{"compound": "antifluorite K2PtCl6", "space_group": "Fm-3m", "method": "DFT-PBE", "mean atomic volume [Å3/atom]": 27.8, "lab value": "volume 25.78 Å³/atom (295 K, diffraction)"}
{"compound": "RuRhCo2 intermetallic", "space_group": "No. 123", "method": "DFT-PBEsol", "mean atomic volume [Å3/atom]": 11.9}